Calculations on ScLiS2 [R-3m, rhombohedral] ((0001) plane strained biaxially by -2%) with GGA-PBE (remark: without LO-TO splitting) yield a top optical phonon of 380 cm⁻¹.
With MACE-MPA-0 (machine-learned potential), we obtain for Ru4YLaP4 [C2/m, monoclinic] (remark: without LO-TO splitting) a top optical phonon of 331 cm⁻¹.
Calculations on rutile SnO2 (ε_[100] = -1.5%, uniaxial) with SevenNet-l3i5 (machine-learned potential) (remark: without LO-TO splitting) yield a top optical phonon of 728 cm⁻¹. As measured, unstrained SnO2 (rutile, P42/mnm) has a highest zone-centre phonon of 776 cm⁻¹ (B2g Raman).
Calculations on a nanosheet of WS2 (in-plane ε_xx = ε_yy = -2%) with SevenNet-0+D3(BJ) (machine-learned potential) (remark: without LO-TO splitting) yield a top optical phonon of 423 cm⁻¹.
With PET-MAD-S 1.6 (machine-learned potential), we obtain for Pt2GeSi [Pm, monoclinic] (remark: without LO-TO splitting) a top optical phonon of 368 cm⁻¹.
With GGA-PBEsol, we obtain for TiO2 [P4_2/nmc, tetragonal] (remark: without LO-TO splitting) a top optical phonon of 674 cm⁻¹. When TiO2 (rutile, P42/mnm) is measured, the highest zone-centre phonon is 826 cm⁻¹ (B2g, highest Raman-active mode).
With GGA-PBE, we obtain for MgZnO2 [R3m] (+2% biaxial strain in the (0001) plane) (remark: without LO-TO splitting) a top optical phonon of 516 cm⁻¹.
With GGA-PBEsol, we obtain for RuSi2 [Fm-3m, cubic] (with the lattice vectors of CoSi2) (remark: without LO-TO splitting) a top optical phonon of 401 cm⁻¹.
Calculations on CdPbSSe [R3m, rhombohedral] (at 4 GPa) with GGA-PBEsol (remark: without LO-TO splitting) yield a top optical phonon of 220 cm⁻¹.
With optB88-vdW, we obtain for GaAs [I4mm, tetragonal] (at 1.5 GPa) (remark: without LO-TO splitting) a top optical phonon of 215 cm⁻¹. When GaAs (F-43m) at ambient pressure is measured, the highest zone-centre phonon is 269 cm⁻¹ (far-infrared ellipsometry).
With MACE-MPA-0 (machine-learned potential), we obtain for FeRuTe4 [P2/m, monoclinic] (ε_[010] = +2%, uniaxial) (remark: without LO-TO splitting) a top optical phonon of 237 cm⁻¹.
With MACE-MPA-0 (machine-learned potential), we obtain for ZnSnSSe [R3m, rhombohedral] (remark: without LO-TO splitting) a top optical phonon of 271 cm⁻¹.